Computed values

compound  space group  case  lab value  theory  remark  result
ZrTe2  P-3m1  -  -  LDA  -  near-Fermi-level density of states (DOS, window half-width ≈ 0.2 eV) 0.332 states/eV per atom; ⟨v_F⟩ 5.382 10⁵ m/s
GaBNSb  Pmn21, #31  -  -  GGA-PBEsol  -  Debye characteristic temperature from elastic data 470.5 K
HfZrNO  R3m, #160  -  -  LDA  -  calculated E_g 0.00 eV
WTiV2Si4  Pmm2, #25  -  -  GGA-PBEsol  -  maximum first-shell bond length around vanadium 3.022 Å
SiGe9  R3m  -  -  GFN1-xTB (tight binding)  -  bulk modulus B 70 GPa
CaZrO2I2  P4mm  -  -  GGA-PBEsol  doubtful  m_h* (harmonic average over directions) 0.681 m_0
InBiOTe  P4/nmm, #129  -  -  PBE+D4  -  V/N 24.1 Å3/atom
PdNi3Ge4  Pm, #6  -2.4% uniaxial strain along [100], other dimensions held  -  GGA-PBE  -  near-Fermi-level density of states (DOS, window half-width ≈ 0.2 eV) 0.324 states/eV per atom; E_strain 6.113 meV/atom; σ (uniaxial, tension positive) -5.564 GPa
ScMnNi4In2  R-3m  -  -  MACE-MPA-0 (machine-learned potential)  -  bulk modulus B 121 GPa
Ce2CoAgIn  Pmc21  +1% biaxial strain in the (100) plane  -  MACE-MPA-0 (machine-learned potential)  -  V/N 23.1 Å3/atom
Mo3ReS4Se4  Pm, #6  -2.4% biaxial strain in the (001) plane  -  PBE+D3(BJ)  -  near-Fermi-level density of states (DOS, window half-width ≈ 0.4 eV) 0.226 states/eV per atom; E_strain 14.78 meV/atom; average in-plane stress (tensile positive) -5.514 GPa
ScTaO4 (scandium tantalate)  Cmc21, #36  -  -  GGA-PBEsol  doubtful  electron effective mass 2.01 m_0
Zn3HgTe4  R3m, #160  -  -  SevenNet-0 (machine-learned potential)  -  heat of formation -0.41 eV atom⁻¹
HfZrS4  P2/m, #10  -2% biaxial strain in the (100) plane  -  GW (G0W0 from PBE)  -  calculated E_g 1.38 eV
CoPb  Pm-3m, #221  on the lattice of CoSn  -  r²SCAN  -  near-Fermi-level density of states (DOS, window half-width ≈ 0.2 eV) 0.374 states/eV per atom; ⟨v_F⟩ 6.916 10⁵ m/s; spin polarization near E_F 19.17 %; c11 270.7 GPa; c12 133.5 GPa; c44 -5.35 GPa
β-quartz germanium dioxide  -  -  GeO2 (P42/mnm): volume 9.23 Å³/atom (diffraction)  SevenNet-l3i5 (machine-learned potential)  -  V/N 16.8 Å3/atom
CoGa2  P4/mmm  on the lattice of AgGa2  -  r²SCAN  -  total magnetic moment per atom 0.37 μB per atom
WCrN2  P3m1, #156  -  -  GGA-PBEsol  -  near-Fermi-level density of states (DOS, window half-width ≈ 0.2 eV) 0.459 states/eV per atom; ⟨v_F⟩ 2.642 10⁵ m/s; spin polarization near E_F 45.23 %; maximum spin magnetic moment on a single atom 1.455 μB
GeS (germanium monosulfide)  -  two-dimensional (2D) nanosheet, +1.6% uniaxial strain in its plane, at right angles to a shortest lattice vector, other dimensions held  -  GGA-PBEsol  -  electron affinity (EA) 3.37 eV
Na3AsP2H18  P-3m1, #164  +1.5% biaxial strain in the (10-10) plane  -  r²SCAN+D3(BJ)  doubtful: it includes the strain energy of another functional's geometry  E_strain 2.629 meV/atom
Ga3AlN2As2  Cmm2, #35  -  -  GGA-PBEsol  -  near-Fermi-level density of states (DOS, window half-width ≈ 0.2 eV) 0.143 states/eV per atom
Ti4HCl  P2/m, #10  -  -  revPBE  -  near-Fermi-level density of states (DOS, window half-width ≈ 0.2 eV) 0.964 states/eV per atom
ScNi2Si3  I4/mmm, #139  -  -  GGA-PBE  -  total magnetic moment per atom 0.00 μB per atom
B2 YRh  Pm-3m, #221  at 2 GPa  -  PW91  doubtful  near-Fermi-level density of states (DOS, window half-width ≈ 0.2 eV) 0.540 states/eV per atom; ⟨v_F⟩ 4.823 10⁵ m/s
Hg2ZnS3  C2, #5  -  -  GGA-PBE  -  total (electronic + ionic) dielectric constant 10.8
cubic strontium titanate  Pm-3m, #221  -4.5% uniaxial strain along [111]  unstrained SrTiO3 (Pm-3m): volume 11.85 Å³/atom (diffraction)  GGA-PBEsol  -  V/N 11.6 Å3/atom
TaCuCo2  P4/mmm, #123  -  -  r²SCAN  doubtful: it includes the strain energy of another functional's geometry  heat of formation -0.01 eV atom⁻¹
CuGaSSe  Cc, #9  +1.5% biaxial strain in the (001) plane  -  GGA-PBE  -  maximum first-shell bond length around sulfur 2.355 Å; (001) out-of-plane strain -1.723 %
K3CuO2  Pn-3m  at 4 GPa  -  r²SCAN  -  V/N 17.4 Å3/atom
SnGeSiSe6  Cc  -  -  r²SCAN  -  V/N 28.6 Å3/atom
Mg2PdZn  P4/mmm, #123  -3% uniaxial strain along [110]  -  GGA-PBE  doubtful  ⟨v_F⟩ 9.309 10⁵ m/s; E_strain 5.790 meV/atom
LiCoOSe  R3m, #160  at 6 GPa  -  GGA-PBEsol  -  lattice parameter a 3.099 Å; cell parameter along the c axis 16.27 Å; calculated density 5.920 g/cm³; mean nearest-neighbor separation 2.053 Å; shortest Co nearest-neighbour distance 2.100 Å; maximum first-shell bond length around cobalt 2.223 Å